Calculated properties

According to DFT (r2SCAN), PdPtNi2Ge2 (P21/m) (2 + 2 superlattice) has a theoretical Eg of 0.00 eV.
At the HSE12s level, CdHgSe2 (P4/mmm) (1 + 1 superlattice) shows a density of electronic states g(E) within roughly 0.4 eV on either side of the Fermi level of 0.202 states/eV per atom.
At the AM05 level, ε-Ag3Sn (Pmmn) (remark: doubtful: it includes the strain energy of another functional's geometry) shows a formation energy per atom of -0.05 eV per atom. As measured, it has a formation enthalpy of -16.7 kJ/mol (ε, 298 K, nominal composition Ag0.744Sn0.256, tin solution calorimetry).
According to DFT (PBEsol), BaAgSb (P63/mmc) has an average volume per atom of 30.3 Å3/atom. Experimentally, BaAgSb (P63/mmc) has a volume of 30.99 Å³/atom (diffraction).
At the r2SCAN-L level, HfFeIr2Co2Ga2 (P-4m2) shows a magnetic moment per atom of 0.51 μB/atom.
According to hybrid DFT (HSE06), CaPb2Te3 (Immm) has a cell length a of 4.581 angstrom, a length of lattice vector b of 6.473 angstrom, a c-axis length of 13.78 angstrom, a mass density of 6.807 g/cc, an average nearest-neighbour interatomic distance of 3.223 angstrom and a mean nearest-neighbour (NN) distance of tellurium for a coordination number of 6 of 3.241 angstrom.
At the PET-OMat-S (machine-learned potential) level, Mn2CoIrPt4 (P4/mmm) (2 + 2 superlattice) (remark: not the ground state) shows an average volume per atom of 14.2 Å3/atom.
At the revPBE0 level, AgCuCdSnSe2S2 (C2) (1 + 1 superlattice) shows a theoretical Eg of 1.52 eV.
At the DFT (r2SCAN) level, CeSeBr (P4/nmm) shows a magnetic moment per atom of 0.33 μB/atom.
According to DFT (r2SCAN), TaRuCoAl (F-43m) has an average volume per atom of 14.0 Å3/atom.
At the DFT (PBEsol) level, TiNbCu4Al2 (P4/mmm) (2 + 2 superlattice) shows a formation energy per atom of -0.16 eV per atom.
At the DFT (r2SCAN) level, ordered PbSe0.5S0.5 (P4/mmm) (1 + 1 superlattice) shows an average volume per atom of 28.1 Å3/atom.
According to PBEsol+DMFT, NbWC2 (Pmm2) (1 + 1 superlattice) has a long-time d-shell moment in the paramagnet (maximum over sites) of 0.057 Bohr magnetons, a maximum equal-time d-shell moment of 1.655 Bohr magnetons and a mass enhancement factor of 1.034.
According to PET-OMat-S (machine-learned potential), Mg4RhAu2Ag (R-3m) has a GH of 28.48 GPa, a Hill-averaged Young's modulus of 76.73 GPa, a C11 of 142.8 GPa, a C12 of 63.30 GPa, a C13 of 48.12 GPa and a C33 of 148.2 GPa.
According to DFT (r2SCAN), Co2HfSiGe (I4mm) (1 + 1 superlattice) has a density of electronic states g(E) within roughly 0.4 eV on either side of the Fermi level of 0.529 states/eV per atom.
According to HSE06+D3, SiSe2 (Ibam) has an average volume per atom of 30.0 Å3/atom. Measurements on it find a volume of 28.28 Å³/atom (diffraction).